Compound	Space group	System	Theory	Remark	Electron affinity χ [eV]	lab value
CuNiFe₄O₈	#12	(100) slab, outermost layer a half-occupied layer of Fe₂O₂, subsurface O, from the bulk band edges	HSE06	-	6.03	-
Ho(OH)₃	#176	(11-20) slab, outermost layer 2 H, subsurface O and O, from the bulk band edges	r²SCAN	4f levels left out	1.39	-
cubic perovskite CsCdF3	Pm-3m	(110) surface, ending in half a plane of F over CsCdF, from the bulk band edges	HSE06	-	3.33	-
BiCuO2	C2/m	(111) surface, ending in O over O and Bi2Cu2, from the bulk band edges	HSE06	-	3.30	-
CdS	#160	(01-12) slab, outermost layer a half-occupied layer of Cd, subsurface S, from the bulk band edges	r2SCAN+rVV10	-	4.95	CdS (P63mc): electron affinity 4.8 eV (single crystal, photoemission)
Ba₅Sb₄	#64	(100) slab, outermost layer Sb, subsurface 2 Ba, from the bulk band edges	HSE06	-	3.66	-
CaP	#189	(10-10) slab, outermost layer Ca, subsurface 2 P, Ca and Ca₂P₂, from the bulk band edges	HSE06	-	2.37	-
LiSr2Al(CN2)4	C2/c	(001) surface, ending in half a plane of N over C, from the bulk band edges	HSE06	-	1.37	-
Ba₃Sb₄O	#14	(011) slab, outermost layer Sb, subsurface Sb, from the bulk band edges	r2SCAN+rVV10	-	3.94	-
LaCrSe3	Pnma	(100) surface, ending in Se over La, from the bulk band edges	r²SCAN	-	4.80	-
MgBeSn₂As₄	#82	(110) slab, outermost layer BeSnAs₂, subsurface As, from the bulk band edges	HSE06	-	4.27	-
Li₂CoSiO₄	#33	(100) slab, outermost layer LiCoO₂, subsurface SiO, from the bulk band edges	HSE06	-	1.17	-
MgCo₂S₄	#227	(111) slab, outermost layer a half-occupied layer of Co, subsurface Mg, from the bulk band edges	HSE06	-	2.64	-
CsOH·2H₂O	#29	(110) slab, outermost layer 2 H (out of OH₂), subsurface O₂H₂ (out of O₂H₄), a half-occupied layer of H, 2 H (out of O₂H₄), O (out of OH₂) and OH, from the bulk band edges	r²SCAN	-	0.60	-
CoGeO₃	#15	(010) slab, outermost layer 2 O, subsurface Co, from the bulk band edges	r2SCAN+U	-	4.19	-
ordered In₀.₅Al₀.₅P	#115	(001) slab, outermost layer a half-occupied layer of In, subsurface P, from the bulk band edges	HSE06	-	2.89	-